Formula; Space group; Case; Theory; Remark; Result; measured
GeSi3C3Sn; Pmm2, no. 25; -; PET-MAD-S 1.6 (machine-learned potential); without LO-TO splitting; top zone-centre optical mode 802 1/cm; -
Au4PbSnP4; Amm2, no. 38; -2.25% biaxial strain in the (001) plane, other dimensions held; MACE-MPA-0 (machine-learned potential); -; "strain energy E_s 13.25 meV per atom; average of the two in-plane principal stresses (tension taken as positive) -4.699 GPa"; -
Pb2ZnBr6; I4/mmm, no. 139; -; DFT (LDA); without LO-TO splitting; top zone-centre optical mode 209 1/cm; -
ScGaAl2As4; P4/mmm, no. 123; -; DFT-HSE06; -; calculated E_g 0.00 eV; -
In5P2Sb3; R3m, no. 160; -; PET-MAD-S 1.6+D3(BJ) (machine-learned potential); -; enthalpy of formation -0.21 eV/atom; -
Li3LaPBi; P3m1, no. 156; -; DFT-r2SCAN; -; volume 21.2 A^3/atom; -
zinc-blende SiGe; -; +3.6% biaxial strain in the (110) plane, other dimensions held; GFN1-xTB (tight binding); -; "strain energy E_s 29.57 meV per atom; average of the two in-plane principal stresses (tension taken as positive) 5.024 GPa"; -
zinc-blende GaSb; F-43m; -2% biaxial strain in the (001) plane; SevenNet-l3i5 (machine-learned potential); -; volume 28.6 A^3/atom; -
HfSnSSe3; P3m1, no. 156; -; GW (G₀W₀@LDA); -; calculated direct gap E_g,dir 1.635 eV; -
La3AgSiS7; P6_3, no. 173; -0.75% uniaxial strain along [0001]; DFT-PBEsol; -; calculated direct gap E_g,dir 1.946 eV; -
Li2Cr3BiO8; R-3m; -; PBE+U; -; enthalpy of formation -2.15 eV/atom; -
Cu4CoPtNi2; P4mm, no. 99; -; DFT-PBE; -; magnetic moment 0.27 μ_B/atom; -
CoNi4Si10; I4/m, no. 87; +1.5% shear strain between [001] and [100]; DFT-PBEsol; -; calculated E_g 0.00 eV; -
CdZnTe2; P3m1, no. 156; +1.5% biaxial strain in the (0001) plane; bond-order (force field); without LO-TO splitting; top zone-centre optical mode 221 1/cm; -
Sn3SSe2; Cmmm, no. 65; -; DFT-PBE; doubtful: it includes the strain energy of another functional's geometry; energy relative to the ordered I4/mmm structure 1.225 meV per atom; -
Ge3C; P-4m2; -; GFN1-xTB (tight binding); -; "C44 50.31 GPa; Hill-averaged Poisson ratio 0.286; H_V (empirical estimate) 7.405 GPa; polycrystalline longitudinal elastic wave velocity v_l 5.560 km s⁻¹; v_t (polycrystal) 3.045 km s⁻¹; Debye temperature from elastic constants 385.4 K"; -
MgSnN2; P-6m2, no. 187; -; WC; -; calculated E_g 0.00 eV; MgSnN2 (alloy, Fm-3m): band gap 2.3 eV
cubic perovskite YAlO3; -; -; DFT (LDA); -; "lowest q = 0 optical phonon frequency ν_opt (minus sign if imaginary) -62.63 1/cm; direction-averaged optical dielectric constant 4.645"; YAlO3 (orthorhombic distorted perovskite (Pbnm), Pnma): electronic permittivity 3.625 (single crystal, along b, 300 K, spectroscopic ellipsometry)
Fe4Ni; Fmmm, no. 69; -1.5% biaxial strain in the (001) plane, other dimensions held; PET-OMat-S (machine-learned potential); -; "strain energy E_s 5.793 meV per atom; average of the two in-plane principal stresses (tension taken as positive) -5.514 GPa"; -
IrMn; P4/mmm; +2.4% biaxial strain in the (001) plane; SevenNet-l3i5 (machine-learned potential); -; "strain energy E_s 12.98 meV per atom; average of the two in-plane principal stresses (tension taken as positive) 5.163 GPa"; -
BaMnSb2; I4/mmm, no. 139; -; DFT-PBE; -; "a 4.460 angstrom; c-axis lattice parameter 24.54 angstrom; calculated density 5.930 g/cm^3; avg. NN distance r_NN 3.050 angstrom; shortest Ba–neighbor distance in the first coordination shell 3.575 angstrom; d_max from Ba to its first coordination shell 4.015 angstrom"; a = 4.53, c = 24.34 Å (diffraction)
ZrSi3O8; P2/m; -; WC; -; calculated direct gap E_g,dir 1.268 eV; -
Ga5SbSe9; -; sheet; LAK; doubtful; E_vac − E_VBM 5.94 eV; -
Sr2ZrTiO6; Fm-3m, no. 225; +3% uniaxial strain along [111]; PBEsol0; -; calculated E_g 4.58 eV; -